Calculated properties

Compound & Symmetry & Case & Functional & Result & experiment \\
\hline
monoclinic Tb$_2$Cu(SO$_4$)$_2$(OH)$_4$ & P2$_1$/c & - & r²SCAN+U & mean atomic volume 10.6 Å^3/atom & volume = 10.72 Å³/atom (293 K, diffraction) \\
monoclinic La$_6$C$_2$NSe$_3$ & C2/m & - & r2SCAN & L* value 55; colour parameter a* 3; colour coordinate b* -5; chroma C* 6 & - \\
monoclinic K$_3$Tl$_2$GaBr$_6$ & C2/m & - & r²SCAN+rVV10 & avg. Bader vol. (K) 21.7 Å^3; avg. Bader vol. (Tl) 32.9 Å^3; avg. Bader vol. (Ga) 26.2 Å^3; avg. Bader vol. (Br) 43.1 Å^3 & - \\
hexagonal Zr$_6$PtBi$_2$ & P-62m & - & r2SCAN & number of electrons in occupied 4d states per Zr atom 3.1; E$_F$-referenced center of mass of the occupied Zr 4d partial DOS -1.74 eV; number of electrons in occupied 5d states per Pt atom 8.7; E$_F$-referenced center of mass of the occupied Pt 5d partial DOS -4.34 eV; number of electrons in occupied 6s states per Bi atom 1.6; E$_F$-referenced center of mass of the occupied Bi 6s partial DOS -11.79 eV & - \\
orthorhombic Cm(SO$_4$)F & Pnma & - & r2SCAN & number of electrons in occupied 2p states per O atom 4.8; occupied O 2p band centre relative to the VBM -3.27 eV; number of electrons in occupied 2p states per F atom 5.5; occupied F 2p band centre relative to the VBM -2.81 eV & - \\
orthorhombic Zr$_6$Ru$_5$Zn & Immm & - & r2SCAN & ε$_2$ at 0.5 eV excluding the intraband (Drude) term 56; ε$_2$ at 0.75 eV excluding the intraband (Drude) term 40; ε$_2$ at 1 eV excluding the intraband (Drude) term 37; ε$_2$ at 1.25 eV excluding the intraband (Drude) term 37; ε$_2$ at 1.5 eV excluding the intraband (Drude) term 27; ε$_2$ at 2 eV excluding the intraband (Drude) term 22 & - \\
Zr2RhCu & P21/m & - & r2SCAN & unscreened free-carrier plasma energy ħω_p 3.03 eV; lowest unscreened intraband plasma energy over electric-field directions 2.86 eV; ħω of the lowest plasmon 14.48 eV; −ε$_1$/ε$_2$ at 633 nm 0.09; total solar absorptance of an opaque surface 42 %; visible transmittance T$_{vis}$ at a film thickness of 10 nm 25 % & - \\
YRh3O6 & Cmmm & - & r2SCAN & EFG V$_{zz}$ (Y) 13.3 ×10²¹ V/m²; η$_Q$(Y) 0.61 & - \\
Pt3In2Bi & Cmcm & - & r2SCAN & B$_0$ 128 GPa & - \\
tetragonal MgGa$_2$Al & P4/mmm & - & r2SCAN & reflectivity at 450 nm 87 %; reflectivity at 550 nm 85 %; reflectivity at 633 nm 85 %; reflectivity at 650 nm 86 % & - \\
orthorhombic Y$_4$Ni$_3$Ag & Pmm2 & - & r2SCAN & abs. cross section per particle volume (small sphere in water, 400–700 nm) 20 μm²/μm³; abs. cross section per particle volume (small sphere in water, 700–1350 nm) 5.8 μm²/μm³ & - \\
rhombohedral Rh$_3$ZnIn$_3$ & R-3m & - & r2SCAN & L* value 82; colour parameter a* -1; colour coordinate b* 10; chroma C* 10 & - \\
K2Re3Se6 & C2/c & - & r²SCAN shifted to the HSE06 gap & theoretical offset of the absorption onset above the band gap 0.30 eV; direct absorption edge (α = 10 μm⁻¹) 2.70 eV; 589 nm absorption coefficient due to k-conserving transitions 0.39 per μm; ideal PCE at 0.5 μm absorber thickness (direct transitions only) 16.6 % & - \\
monoclinic ZnMnCl$_4$ & P2/m & - & r²SCAN + spin-orbit coupling & magneto-crystalline anisotropy energy density K$_{MCA}$ 0.055 MJ/m³; E$_{MAE}$ 0.045 meV per magnetic atom & - \\
monoclinic Ti$_8$C$_3$N$_4$ & C2/m & - & r2SCAN & formation energy -1.50 eV/atom & - \\
orthorhombic La$_2$LuSbO$_7$ & Imma & - & r2SCAN & number of electrons in occupied 4f states per Lu atom 14; occupied Lu 4f band centre relative to the VBM -1.63 eV; number of electrons in occupied 5s states per Sb atom 0.7; occupied Sb 5s band centre relative to the VBM -8.11 eV; number of electrons in occupied 5p states per Sb atom 1.1; occupied Sb 5p band centre relative to the VBM -4.77 eV & - \\
tetragonal tantalum oxide trifluoride & P4$_2$/mnm & - & r²SCAN+rVV10 & electron band mass 0.98 m₀ & - \\
orthorhombic Ca$_2$Ag$_4$In$_3$ & Cmce & - & r2SCAN & formation energy -0.31 eV/atom & - \\
tetragonal dinickel silicide & P4/nmm & - & r2SCAN & ε$_2$ at 3 eV excluding the intraband (Drude) term 11; ε$_2$ at 5 eV excluding the intraband (Drude) term 11 & - \\
PdAu2Sn4 & C2/m & - & r2SCAN & unscreened free-carrier plasma energy ħω_p 6.18 eV; lowest unscreened intraband plasma energy over electric-field directions 4.75 eV; ħω of the lowest plasmon 13.07 eV; −ε$_1$/ε$_2$ at 633 nm 0.55; total solar absorptance of an opaque surface 26 %; visible transmittance T$_{vis}$ at a film thickness of 10 nm 16 % & - \\
Li2Ac3Tl4 & C2/m & - & r2SCAN & minimum lithium–thallium bond distance d$_{min}$ 2.86 angstrom; minimum actinium–thallium bond distance d$_{min}$ 3.45 angstrom & - \\
Ag2MgGaF7 & Imma & - & HSE06 & theoretical E$_{gap}$ 3.80 eV & - \\
orthorhombic CoSeS & Pmn2$_1$ & - & r2SCAN & formation energy -0.38 eV/atom & - \\
Ca4IrCu & C2/c & 193Ir Mössbauer spectrum & r2SCAN & chemical isomer shift of Ir relative to iridium metal 1.76 mm/s & - \\